Computed values

## CuGaPd₂ (space group Fm-3m)
PBEsol+DMFT results
computed energy gap: 0.0 eV

## GeP2 (space group Pa-3)
DFT (LDA) results
remark: without LO-TO splitting
highest optical phonon frequency at Γ: 479 cm^-1

## S₆Sn₃Te₂Ti (space group P3m1)
r²SCAN+D3(BJ) results
mean atomic volume: 24 Å^3/atom

## lanthanum scandate (space group R3c), on the lattice of YScO3
G0W0+BSE results
remark: doubtful
EB of the lowest-lying direct exciton: 0.479 eV
photon energy of the first optically allowed exciton resonance: 6.223 eV
BSE refractive index at 589 nm: 2.142
measured: LaScO3 (Pnma): refractive index = 2.15 (film, ellipsometry at 400 nm)

## Ga₂InPd₃Rh₃Zn₃ (space group Cmm2), at 8 GPa
hybrid DFT (HSE06) results
D(E) averaged from about 0.4 eV below to about 0.4 eV above EF: 0.242 states/eV per atom

## Ga₂OTi₆ (space group Fm-3m)
MACE-MPA-0 (machine-learned potential) results
mean atomic volume: 15 Å^3/atom

## Mg2Pb2SnS5 (space group R3m)
MACE-MPA-0 (machine-learned potential) results
mean atomic volume: 23 Å^3/atom

## GaMgTiZn (space group Pmmm)
WC results
D(E) averaged from about 0.2 eV below to about 0.2 eV above EF: 0.464 states/eV per atom
average band velocity magnitude at EF: 4.274 10⁵ m/s

## MgPd₃Ti₂ (space group P4/mmm)
SOGGA results
formation enthalpy: -0.6 eV/atom

## HgMg₂O₃ (space group P4₂/mmc)
r²SCANh results
computed Eg (direct): 1.684 eV

## Br₄Cl₂Rb₂Zr (space group C2/m), +1% uniaxial strain along [010]
DFT (PBEsol) results
mean atomic volume: 32 Å^3/atom

## cadmium selenide (space group Fm-3m), +1% biaxial strain in the (001) plane
HSE12 results
remark: without LO-TO splitting
highest optical phonon frequency at Γ: 97 cm^-1
measured: unstrained CdSe (wurtzite, P63mc): zone-centre TO phonon = 166 cm⁻¹ (single crystal, A1)

## BaPbLu4O8 (space group Amm2)
DFT (PBEsol) results
direction-averaged optical dielectric constant: 5.011
long-wavelength refractive index n∞ averaged over polarisation directions: 2.239

## Ca₆Se₈Zr (space group Fm-3m), -1.2% biaxial strain in the (111) plane
DFT (r2SCAN) results
computed Eg (direct): 1.962 eV

## CV₂ (space group P-3m1), -2.4% uniaxial strain along [11-20]
hybrid DFT (HSE06) results
lowest zone-center optical phonon frequency (negative if imaginary): 223.4 cm^-1

## SrO (space group P63/mmc)
rigid-ion Morse (force field) results
mean atomic volume: 21 Å^3/atom
measured: SrO (Fm-3m): volume = 14.99 Å³/atom (diffraction)